Crystal, Symmetry, Case, Theory, Cell volume per atom [Å^3/atom], experiment
AsS, #225, P = 4.5 GPa, r2SCAN+D3(BJ), 17.6, "AsS (P21/c) at ambient pressure: volume 25.06 Å³/atom (293 K, diffraction)"